First-principles data

With PBE, we obtain for cubic GaMnPtRu (space group F-43m, #216) an electronic DOS in a window of about ±0.2 eV centered on the Fermi energy of 0.612 states/eV per atom, a mean Fermi velocity ⟨vF⟩ of 2.088 10⁵ m/s, a DOS spin polarization near EF of 90.66 % and a largest local magnetic moment (spin contribution) of 3.452 μB. With PBE+D3(BJ), we obtain for trigonal As2Cl2SbTa (space group P3m1, #156) (under an applied pressure of 4 GPa) an electronic DOS in a window of about ±0.2 eV centered on the Fermi energy of 0.754 states/eV per atom. With r2SCAN, we obtain for orthorhombic Pd2Pt3RuSi3 (space group Amm2, #38) (lattice fixed to that of RuPd2Ni3Si3) an electronic DOS in a window of about ±0.2 eV centered on the Fermi energy of 0.398 states/eV per atom. Calculations on eta2-AlCu (biaxially strained by +2% in the (001) plane) with PBEsol yield an electronic DOS in a window of about ±0.2 eV centered on the Fermi energy of 0.208 states/eV per atom, an E_strain of 7.275 meV per atom and an average in-plane normal stress (+ tensile, − compressive) of 4.399 GPa. With PBEsol, we obtain for rock-salt InN (space group Fm-3m) (+1.5% uniaxial strain along [001]) an electronic DOS in a window of about ±0.2 eV centered on the Fermi energy of 0.026 states/eV per atom, an E_strain of 1.672 meV per atom and a σ_uniaxial (tensile > 0) of 2.925 GPa. Calculations on orthorhombic PbSiSn2 (space group Pmm2, #25) with PBE (remark: doubtful) yield an electronic DOS in a window of about ±0.2 eV centered on the Fermi energy of 0.136 states/eV per atom. Calculations on rhombohedral As2NaSn2 (space group R-3m, #166) (biaxially strained by -0.75% in the (0001) plane) with r2SCAN yield an electronic DOS in a window of about ±0.2 eV centered on the Fermi energy of 0.277 states/eV per atom, an E_strain of 1.136 meV per atom and an average in-plane normal stress (+ tensile, − compressive) of -0.932 GPa. Calculations on hexagonal chromium(II) selenide (CrSe) (space group P63/mmc, #194) with LAK yield an electronic DOS in a window of about ±0.2 eV centered on the Fermi energy of 1.280 states/eV per atom, a mean Fermi velocity ⟨vF⟩ of 2.354 10⁵ m/s, a DOS spin polarization near EF of -5.48 % and a largest local magnetic moment (spin contribution) of 3.782 μB. In experiments on it, the ordered moment is 2.9 μB (powder, for Cr, in the basal plane, neutron diffraction).